crystal & space group & case & experiment & functional & remark & volume per atom [Å³/atom] \\
\hline
Cu$_{2}$Se & Pn-3m & 3 GPa & Cu2Se (F-43m) at ambient pressure: volume 16.60 Å³/atom (diffraction) & PBEsol+D3 & - & 21.6 \\
AgZr$_{2}$ & I4/mmm & - & volume 21.08 Å³/atom (diffraction) & GGA-PBEsol & - & 20.6 \\
Na3SbS3 & R3c & at 6 GPa & - & GGA-PBEsol & - & 19.1 \\
Ag5InSnSb & Pmm2 & -3% biaxial strain in the (001) plane & - & GGA-PBEsol & - & 19.4 \\
Pt$_{2}$CoFe$_{3}$ & P3m1 & - & - & GGA-PBEsol & doubtful: the run may have ended in a false, metastable or unconverged electronic or spin state & 12.4 \\
AlBAs2 & Cm & - & - & GGA-PBE & - & 18.4 \\
6H-ZnS & P6$_{3}$mc & - & ZnS (4-layer polytype, P63mc): volume 19.81 Å³/atom (diffraction) & GGA-PBEsol & - & 19.2 \\
NbV$_{3}$C$_{4}$ & P4/mmm & - & - & MACE-MPA-0 (machine-learned potential) & - & 9.7 \\